Simulation summary

Q: What does PBEsol give for CsUF₆ (cesium hexafluorouranate(V)) [#148]?
A: The average volume per atom is 19.9 Å3/atom.
In the lab, it shows a volume of 19.58 Å³/atom (diffraction).

Q: What does AM05 give for VTi2Si2C5 [P3m1] (+3% biaxial strain in the (11-20) plane, other dimensions held)?
A: The D(E) averaged from about 0.2 eV below to about 0.2 eV above EF is 0.531 states/eV per atom, the spin polarization P close to the Fermi level is 26.26 % and the maximum local spin moment is 0.365 μB.

Q: What does OFR2 give for BeAu₂F₄ [#121]?
A: The formation energy from the elements is -1.44 eV per atom.

Task: estimate the GFN1-xTB (tight binding) result for Mo3S4Se2 [Cm] (-1.5% biaxial strain in the (001) plane) (remark: doubtful: it relaxed to a cell whose proportions differ from the given one's by over 8%).
Answer: harmonic mean of the directional hole effective masses 1.107 mₑ, strain energy Es 2.440 meV per atom and mean in-plane stress (negative in compression) -1.496 GPa

Q: What does OFR2 give for MgVBr6 [R-3] (+3% biaxial strain in the (0001) plane)?
A: The magnetic moment is 0.12 Bohr magnetons per atom.

Task: estimate the HSE06+BSE result for SnTiBr₆ [#225].
Answer: median photon energy of the optical transitions 2.911 eV

Q: What does r²SCAN+D3(BJ) give for C₆H₂Al₂Cl₂O₄ [#2]?
A: The ρ is 2.211 g/cc, the avg. NN distance rNN is 1.428 Å, the cell parameter a is 4.475 Å, the b lattice parameter is 6.067 Å, the c lattice constant is 7.674 Å and the Al-site bond length averaged over the 2 nearest neighbours is 1.844 Å.

Task: estimate the PBEsol result for Cs₂InBiI₆ [#225] ((111) in-plane biaxial strain of +3%, no out-of-plane cell relaxation).
Answer: strain energy Es 6.689 meV per atom and mean in-plane stress (negative in compression) 0.727 GPa